First-principles data

With r2SCAN meta-GGA, we obtain for Cs2BeTi3O8 in P21 a net magnetic moment of 0.00 μB per atom.
Calculations on Ca₃O₅Si in P4/ncc with G0W0 from r²SCAN yield a computed band gap by G0W0 of 6.69 eV.
Calculations on N₂Te₃Y₄ in C2/m with r2SCAN meta-GGA yield a density of 5.57 g/cm³, an energy above competing phases of 46 meV/atom and a cohesive energy of 5.43 eV/atom.
With r2SCAN meta-GGA, we obtain for HN₂Zr₄ in C2/m a formation energy of -1.28 eV per atom.
With r2SCAN meta-GGA, we obtain for FeGe₂Pr in P-1 (remark: 4f levels left out) a computed band gap of 0.00 eV.
Calculations on Bi4TeSe5 in P-3m1 with HSE06 hybrid DFT yield a computed band gap of 0.92 eV.
With r²SCAN+U, we obtain for Fe₆O₃₂Ti₆Zn₁₁ in R3 a shear modulus of 63 GPa and a Young's modulus of 169 GPa.
With r2SCAN meta-GGA, we obtain for BaS₄W in Pnma a formation energy of -1.25 eV per atom.
Calculations on GaHf₅La₃S₁₀Se₃ in C2/m with r2SCAN meta-GGA yield a density of 6.24 g/cm³, an energy above competing phases of 38 meV/atom, a cohesive energy of 5.68 eV/atom and a states at Fermi level of 0.27 per eV per atom.
Calculations on As₆Ca₆Cu₅Ir in P-62m with HSE06 hybrid DFT yield a volume of 20.4 Å³ per atom.
Calculations on the (11-20) surface of Cu14In6Ga7IrO28 in P-3 with r2SCAN meta-GGA yield a surface energy of 0.85 J/m².
Calculations on the (110) surface of CaAg3Zn2V2O12 in Pn-3 with r2SCAN meta-GGA yield a surface energy of 0.82 J/m².
Calculations on B₂MgO₅Rb₂ in C2 with r2SCAN meta-GGA yield a density of 2.87 g/cm³, an energy above competing phases of 41 meV/atom and a cohesive energy of 5.49 eV/atom.
With r2SCAN meta-GGA, we obtain for Co₇Ga₁₆Sc in P1 a net magnetic moment of 0.00 μB per atom.
With r2SCAN meta-GGA, we obtain for HgMg₃O₁₆S₄ in P-4m2 a volume of 11.0 Å³ per atom.
With DFT (PBEsol), we obtain for RuV₂W in Fm-3m a formation energy of -0.20 eV per atom.
With r²SCAN+U, we obtain for AuCu₇GdLa₂₃O₄₈ in Cm a shear modulus of 53 GPa and a Young's modulus of 139 GPa.
With r²SCAN+rVV10, we obtain for Bi₂S₃Sb₂ in R-3m a shear modulus of 20 GPa and a Young's modulus of 51 GPa.
With r2SCAN meta-GGA, we obtain for AsNaReTe₇W₅ in P1 a formation energy of -0.16 eV per atom.
Calculations on Na₂Se₂Zn in Ibam with HSE06 hybrid DFT yield a computed band gap of 2.94 eV. Experiment gives Na2Se2Zn (Ibam) a band gap of 2.9 eV (powder, diffuse reflectance).
With r2SCAN meta-GGA, we obtain for SnGe2Si in C2/c a volume of 24.8 Å³ per atom.
Calculations on double perovskite CuLa₂O₆Rh with r2SCAN meta-GGA yield a volume of 12.2 Å³ per atom.
Calculations on OPt in P4₂/mmc with HSE06 hybrid DFT yield a computed band gap of 1.03 eV. Experimentally, OPt (phase not stated) has a band gap of 1.3 eV (anodic passive film on the metal).
With r²SCAN+rVV10, we obtain for GaAsO4 in P21/c a formation energy of -1.71 eV per atom. Experimentally, GaAsO4 (P3121) has a formation enthalpy of -240.6 kcal/mol (298 K).
Calculations on Sn4B2O11 in P2/c with the study of doping limits (r²SCAN, against HSE06's band edges) yield a n-type doping limit below the conduction-band bottom of -1.42 eV.
Calculations on the (011) GeRh surface in Pnma with r2SCAN meta-GGA (remark: on (011), nearest to Ge and Rh) yield a barrier to splitting gaseous H2O in r2SCAN of 0.26 eV, a barrier to splitting adsorbed H2O in r2SCAN of 0.63 eV, a transition-state energy for splitting H2O in r2SCAN of 0.26 eV and an energy of H2O's fragments side by side in r2SCAN of -0.72 eV.
Calculations on Cs₂CuTe₄V in Fddd with HSE06 hybrid DFT yield a computed band gap of 1.46 eV.
With the study of a defect in DD-RSH-CAM (with r²SCAN's lattice and size correction), we obtain for a H interstitial defect in CdLi₃O₅Sb in P-1 a formation energy of interstitial H⁺ at the valence-band top, from H2 gas, by DD-RSH-CAM of -3.43 eV.
Calculations on the (11-20) ordered Ge₀.₁₂₅Si₀.₈₇₅C surface in P6₃mc with r2SCAN meta-GGA yield a surface energy of 2.96 J/m².
With r²SCAN+rVV10, we obtain for Cd₂O₇Pa₂ in Fd-3m a volume of 15.3 Å³ per atom.
Calculations on AlInO₆Te in P312 with r²SCAN+rVV10 yield a bulk modulus of 185 GPa.
With HSE06 hybrid DFT, we obtain for CuInTe₂ in Pmc2₁ a computed band gap of 0.91 eV. As measured, CuInTe2 (chalcopyrite, I-42d) has a band gap of 0.95 eV (298 K).